Computed values

DFT (PBEsol) gives Zn2SeTe (space group R3m) (ε_biax = -2.4% in the (0001) plane) an average volume per atom of 24.3 A^3/atom.

PET-OMat-S (machine-learned potential) predicts that WSiC2 (space group P-4m2) has an average volume per atom of 11.8 A^3/atom.

SevenNet-0 (machine-learned potential) predicts that Ba2Si3Ge (space group C2) has an average volume per atom of 26.9 A^3/atom.

EAM (force field) gives Ag2CuAl (space group P-6m2) (under 4 GPa) an average volume per atom of 15.3 A^3/atom.

MACE-MPA-0 (machine-learned potential) predicts that Sr2BiTaO6 (space group P4/mmm) has an average volume per atom of 15.6 A^3/atom.

revPBE predicts that SrHfP2 (space group R-3m) (at 2 GPa) has an average volume per atom of 22.6 A^3/atom.

DFT (LDA) predicts that CdBe5S3Te3 (space group P3m1) has an average volume per atom of 19.2 A^3/atom.

DFT (PBE) gives Zn3Ge2 (space group P4/mbm) (under 4 GPa) an average volume per atom of 17.1 A^3/atom.

When NiAsS (P213) is measured, the volume is 15.34 Å³/atom (diffraction). DFT (PBEsol) gives NiAsS (space group Immm) an average volume per atom of 16.5 A^3/atom.

MACE-MPA-0 (machine-learned potential) gives Co3PdTe4 (space group P2/m) (-1.2% biaxial strain in the (100) plane) an average volume per atom of 18.7 A^3/atom.

optB88-vdW gives Ca3Sr (space group Pm-3m) an average volume per atom of 44.6 A^3/atom.

DFT (r2SCAN) gives Sr2AlNbO6 (space group P4/mmm) an average volume per atom of 12.0 A^3/atom.